Compound; Space group; System; experimental value; Functional; Remark; Volume [Å³ per atom]
NbW4PtAl2; Pm; -; -; r2SCAN; -; 15.7
B2 CaO; -; -; CaO (Fm-3m): volume = 13.92 Å³/atom (298 K, diffraction); revTPSS; -; 12.5
HfTi3Se8; C2/m; at 1 GPa; -; PBEsol; -; 21.2
NaLiZnTe2; P3m1; -; -; r2SCAN; -; 26.2
PdZr₂Si₂; No. 71; -; -; PET-OMat-S (machine-learned potential); -; 17.2
Fe₃Pt₄Co; No. 139; -; -; EAM (force field); not the ground state; 12.8
Hf4Si2CN; P-3m1; -; -; PBEsol; -; 14.8
C14H24N2NiO15P4; C2/c; +1% biaxial strain in the (001) plane; unstrained C14H24N2NiO15P4 (C2/c): volume = 9.56 Å³/atom (293 K, diffraction); r2SCAN+rVV10; -; 9.2
Pb2CdSnTe4; Cmmm; -; -; r2SCAN; -; 32.7
Rh₅Hf₃; No. 55; -; volume = 15.90 Å³/atom (diffraction); HSE06; -; 16.1
Zn₂Ni₄Ti₃Hf₃; No. 139; 78% unlike-species pairs, I4/mmm ordering; -; PBEsol; -; 14.9
Ti₃ZnLi₂O₈; No. 198; biaxial ε∥ = +1.6%, (001) plane; -; PBEsol; -; 10.5